Relaxed structures from a DFT study of Hf on Sb's site in Sb2S3 (Pnma)

They can include metastable forms and reference structures, such as a clean host or a free molecule. Learned potentials proposed many of the starting structures, and made any amorphous part.

A periodic cell (HfS36Sb23, charge +1), relaxed in DD-RSH-CAM:
60
Lattice="0 0 -11.2231 0 -11.4668 0 -11.522 0 0" pbc="T T T"
Sb -1.691 -7.05 -10.554
Sb -5.568 -6.988 -10.509
Sb -9.441 -6.945 -10.545
S -10.196 -1.014 -10.497
S -2.095 -1.459 -10.21
S -5.794 -1.526 -10.115
S -1.659 -9.367 -9.636
S -9.582 -9.238 -9.629
S -5.652 -9.236 -9.529
Sb -0.102 -2.357 -9.026
Sb -3.901 -2.608 -8.9
S -3.652 -6.401 -8.798
S -11.408 -6.317 -8.794
S -7.579 -6.326 -8.804
Sb -7.622 -2.48 -8.685
S -3.904 -0.584 -7.394
S -7.853 -0.424 -7.379
S -0.114 -0.508 -7.337
Sb -11.408 -8.256 -7.19
Sb -7.574 -8.279 -7.225
Sb -3.722 -8.322 -7.195
S -6.028 -3.326 -6.874
S -1.97 -3.451 -6.62
S -9.692 -3.442 -6.571
S -9.486 -7.174 -5.967
S -5.635 -7.238 -5.998
S -1.813 -7.215 -5.935
Sb -2.07 -1.196 -5.654
Sb -5.891 -1.134 -5.675
Sb -9.778 -1.183 -5.579
Sb -0.107 -4.518 -4.971
Sb -7.86 -4.552 -4.831
Sb -3.898 -4.617 -4.76
S -11.412 -10.02 -4.584
S -7.58 -10.016 -4.591
S -3.735 -10.079 -4.542
S -4.038 -2.298 -4.006
S -7.732 -2.293 -3.897
S -0.093 -2.317 -3.887
Sb -5.658 -8.997 -3.3
Sb -1.796 -9.035 -3.254
Sb -9.501 -8.936 -3.313
S -9.671 -5.189 -3.154
S -2.044 -5.177 -3.154
S -5.821 -5.224 -3.097
S -5.672 -10.988 -1.779
S -9.542 -10.906 -1.787
S -1.708 -10.995 -1.662
Sb -9.678 -3.169 -1.665
Sb -5.836 -3.253 -1.56
Sb -2.016 -3.184 -1.556
S -11.363 -8.046 -1.118
S -7.56 -8.074 -1.028
S -3.727 -8.115 -1.034
S -0.087 -4.26 -0.402
S -7.792 -4.252 -0.338
S -3.876 -4.327 -0.306
Sb -7.589 -10.327 -0.064
Sb -3.755 -10.352 -0.037
Hf -11.359 -10.284 -0.025

A periodic cell (HfS36Sb23, net moment 1 μB), relaxed in DD-RSH-CAM:
60
Lattice="0 0 -11.2231 0 -11.4668 0 -11.522 0 0" pbc="T T T"
Sb -1.852 -7.017 -10.553
S -10.347 -0.938 -10.634
Sb -5.737 -6.965 -10.486
Sb -9.618 -6.92 -10.54
S -5.76 -1.476 -10.117
S -2.088 -1.432 -10.131
S -1.792 -9.329 -9.623
S -9.707 -9.226 -9.633
S -5.77 -9.224 -9.523
Sb -0.046 -2.328 -9.03
Sb -3.905 -2.588 -8.873
Sb -7.648 -2.542 -8.875
S -3.776 -6.384 -8.776
S -7.696 -6.336 -8.785
S -0.001 -6.312 -8.785
S -7.651 -0.587 -7.324
S -3.844 -0.605 -7.306
S -11.502 -0.501 -7.304
Sb -11.503 -8.26 -7.176
Sb -7.666 -8.287 -7.21
Sb -3.814 -8.308 -7.18
S -1.87 -3.45 -6.573
S -9.557 -3.474 -6.535
S -5.742 -3.469 -6.517
S -9.577 -7.16 -5.978
S -5.73 -7.217 -5.986
S -1.899 -7.193 -5.935
Sb -9.542 -1.212 -5.6
Sb -5.705 -1.214 -5.564
Sb -1.883 -1.212 -5.601
Sb -11.496 -4.549 -4.854
Sb -7.667 -4.553 -4.838
Sb -3.811 -4.56 -4.814
S -11.508 -9.978 -4.567
S -7.691 -9.987 -4.571
S -3.824 -10.042 -4.531
S -11.495 -2.322 -3.837
S -7.661 -2.335 -3.81
S -3.808 -2.316 -3.832
Sb -5.756 -8.973 -3.286
Sb -9.597 -8.869 -3.321
Sb -1.899 -8.989 -3.245
S -9.587 -5.214 -3.1
S -5.713 -5.223 -3.081
S -1.892 -5.198 -3.088
S -5.788 -10.972 -1.777
S -9.67 -10.837 -1.794
S -1.833 -10.964 -1.672
Sb -9.591 -3.214 -1.634
Sb -1.889 -3.227 -1.564
Sb -5.72 -3.257 -1.55
S -11.484 -8.003 -1.094
S -7.668 -8.058 -1.014
S -3.845 -8.101 -1.021
S -11.482 -4.255 -0.278
S -7.674 -4.269 -0.303
S -3.788 -4.319 -0.267
Sb -7.765 -10.315 -0.065
Sb -3.912 -10.345 -0.037
Hf -0.005 -10.26 -0.01

A periodic cell (HfS36Sb23, charge -1), relaxed in DD-RSH-CAM:
60
Lattice="0 0 -11.2231 0 -11.4668 0 -11.522 0 0" pbc="T T T"
Hf -0.015 -10.579 -11.083
Sb -9.696 -6.993 -10.609
Sb -1.819 -6.998 -10.593
Sb -5.749 -6.917 -10.452
S -5.772 -1.188 -10.393
S -9.897 -0.987 -10.358
S -1.659 -0.993 -10.317
S -9.708 -9.273 -9.62
S -1.818 -9.278 -9.614
S -5.77 -9.193 -9.548
Sb 0.001 -2.284 -9.084
Sb -7.247 -2.584 -8.983
Sb -4.323 -2.583 -8.944
S -3.808 -6.358 -8.78
S -11.516 -6.327 -8.797
S -7.708 -6.333 -8.797
S -7.523 -0.676 -7.269
S -4.012 -0.673 -7.272
Sb -11.504 -8.266 -7.187
Sb -7.674 -8.265 -7.221
Sb -3.824 -8.292 -7.201
S -11.504 -0.514 -7.246
S -9.56 -3.524 -6.515
S -1.933 -3.519 -6.537
S -5.752 -3.551 -6.226
S -9.589 -7.16 -5.977
S -5.741 -7.206 -5.981
S -1.9 -7.17 -5.982
Sb -9.575 -1.262 -5.615
Sb -1.927 -1.274 -5.611
Sb -5.762 -1.207 -5.464
Sb -11.518 -4.551 -4.843
Sb -7.695 -4.61 -4.725
Sb -3.822 -4.61 -4.721
S -0.02 -9.986 -4.579
S -7.726 -9.98 -4.54
S -3.827 -9.989 -4.543
S -0.001 -2.295 -3.869
S -7.747 -2.386 -3.705
S -3.752 -2.376 -3.714
Sb -9.652 -8.928 -3.262
Sb -5.78 -8.921 -3.299
Sb -1.908 -8.934 -3.266
S -5.741 -5.278 -2.998
S -9.67 -5.21 -2.99
S -1.833 -5.217 -2.99
S -5.767 -10.915 -1.817
S -9.713 -10.912 -1.744
S -1.834 -10.915 -1.737
Sb -9.613 -3.194 -1.559
Sb -5.74 -3.213 -1.609
Sb -1.889 -3.205 -1.547
S -7.695 -8.036 -1.067
S -3.837 -8.039 -1.059
S -0.003 -8.177 -0.959
S -7.655 -4.224 -0.273
S -3.83 -4.233 -0.262
S -11.506 -4.23 -0.17
Sb -7.722 -10.276 -0.08
Sb -3.839 -10.283 -0.085
